First-principles data

At the r2SCAN+rVV10 level, FeYH₄ (Cmcm) shows a formation energy of -0.5 eV/atom.
At the DFT-r2SCAN level, Ga₂NiZr₆ (P6̄2m) shows a bulk modulus of 114 GPa.
According to r2SCAN+rVV10, zinc silicate-III has a density of 4.33 g/cm³, an energy above competing phases of 14 meV/atom and a cohesive energy of 5.07 eV/atom. Measurements on Zn2SiO4 (willemite, R-3) find a density of 3.9 g/cm³.
According to a hydrogen-like model (on r2SCAN's band mass), Be on B's site in AgBSe2 (I-42d) (remark: a hydrogen-like estimate) has a defect's deepest level, from the nearer band edge of 0.06 eV and a defect's acceptor level, above the valence-band top of 0.06 eV.
At the r2SCAN+U level, a (2 1 1)-oriented Mo₁₅WY₁₆O₄₈ surface (P1̄) shows a surface energy of 1.7 J/m2.
At the r2SCAN, against HSE06's band edges level, Y on Ca's site in CaO3 (Aea2) shows a defect's donor level, below the conduction-band bottom of 3.50 eV and a defect's deepest level, from the nearer band edge of 2.09 eV.
According to DFT-r2SCAN, MgZnSn (P63mc) has a volume of 21 Å³/atom.
At the DFT-r2SCAN level, nickel orthotellurate (R3) shows a volume of 10 Å³/atom. When it is measured, the volume is 10.37 Å³/atom (292 K, diffraction).
At the r2SCAN+U level, Fe₂Ca₃Si₄O₁₄ (C2/c) shows a volume of 12 Å³/atom.
At the r2SCAN+rVV10 level, the (01-13) surface of V2C (P-3m1) shows a work function of 4.1 eV.
At the DD-RSH-CAM with spin-orbit coupling level, cubic aluminum arsenide shows a calculated band gap of 2.1 eV. Measurements on AlAs (F-43m) find a band gap of 2.2 eV (298 K).
According to DFT-r2SCAN, ZnMg₂O₃ (P3̄m1) has a volume of 9 Å³/atom.
According to DFT-r2SCAN, gallium(III) sulfide (I4₁md) (NM calculation) has a volume of 24 Å³/atom. When Ga2S3 (Cc) is measured, the volume is 21.34 Å³/atom (294 K, diffraction).
At the DFT-r2SCAN level, Ti₂ZrO (Cmmm) shows a magnetic moment of 0.0 μB/atom.
According to r2SCAN+rVV10, La4ZnTe3 (Cmmm) has a volume of 33 Å³/atom.
According to DFT-r2SCAN, rhombohedral neodymium aluminate has a volume of 11 Å³/atom. In the lab, it shows a volume of 10.69 Å³/atom (diffraction).